formula	space group	system	method	remark	result	experiment
anti-CdCl2-type Cs<sub>2</sub>O	-	biaxially strained by +1.2% in the (0001) plane	PET-MAD-S 1.6 (machine-learned potential)	doubtful: it relaxed to a cell whose proportions differ from the given one's by over 8%	cell volume per atom 33 Å³/atom	unstrained Cs2O (R-3m): volume = 33.10 Å³/atom (diffraction)
Sn<sub>3</sub>As<sub>4</sub>	No. 220	-	PET-MAD-S 1.6 (machine-learned potential)	-	ΔE relative to P63/m -43.52 meV per atom	-